First-principles data

Q: What does DFT-HSE06 give for Na2PtSe2 (space group #36)?
A: The computed direct band gap is 2.429 eV.

Q: What does HISS give for the Cs2Se(010) surface (space group #43) (film thickness 9.6 Å)?
A: The computed direct band gap is 2.784 eV.

Q: What does HSE06+D3(BJ) give for a (10-10) slab of MgZn2O3 (≈10-Å-thick layer, film plane {211} in the underlying cubic frame)?
A: The computed direct band gap is 1.059 eV.

Task: estimate the DFT (LDA) result for the (101) surface of tetragonal TlS (space group I4/mcm) (7.7 Å film).
Answer: computed direct band gap 1.338 eV
As measured, TlS (TlS II, α-NaFeO2 type, R-3m) has an optical gap of 1.0 eV (298 K, metastable high-pressure phase, measured at ambient pressure; approximate, ±0.1 eV, optical absorption).

Task: estimate the DFT-PBEsol result for the SnHg3Se4(100) surface (space group #121) (film thickness 15.7 Å).
Answer: computed direct band gap 0.230 eV

Task: estimate the HSEsol result for the Ge3Si(100) surface (space group #11) (d_slab = 13.7 Å, hydrogen termination).
Answer: computed direct band gap 1.326 eV

Task: estimate the DFT-r2SCAN result for InGaAl3Sb5 (space group R3m).
Answer: computed direct band gap 0.473 eV

Task: estimate the DFT-HSE06 result for the Be2SeTe(110) surface (space group #122) (film thickness 5.7 Å).
Answer: computed direct band gap 2.264 eV

Q: What does N12-SX give for the AgCuIn2Te4(100) surface (space group #121) (film thickness 15.8 Å)?
A: The computed direct band gap is 0.866 eV.

Task: estimate the HSEsol+SOC result for the δ-TaNO(110) surface (film thickness 9.7 Å).
Answer: computed direct band gap 3.128 eV
Experiment gives bulk TaNO (C2/m) a smallest direct gap of 2.59 eV (powder, optical).

Q: What does DFT (LDA) give for a two-dimensional structure of In2SSe2 (space group #12) (layer count 2)?
A: The computed direct band gap is 1.228 eV.

Task: estimate the DFT-HSE06 result for a (11-20) slab of MgZn2P2 (≈8-Å-thick layer with the outermost Zn substituted by Cd, indices in the ordered crystal's lattice basis).
Answer: computed direct band gap 1.013 eV

Q: What does DFT-HSE06 give for the Cu2SiS3(010) surface (space group #43) (film thickness 16.5 Å)?
A: The computed direct band gap is 2.402 eV.
As measured, bulk Cu2SiS3 (Cc) has a band gap of 2.56 eV (powder).

Q: What does DFT-HSE06 give for the Cs2Sb2Al2O7(10-11) surface (space group #164) (film thickness 8.7 Å)?
A: The computed direct band gap is 3.079 eV.

Q: What does PBE0@PBE give for the Ge6TeSe5(010) surface (space group #8) (film thickness 5.9 Å)?
A: The computed direct band gap is 2.280 eV.

Task: estimate the r²SCAN+D3(BJ)-ATM result for MgCdSeTe (space group #160).
Answer: computed direct band gap 1.544 eV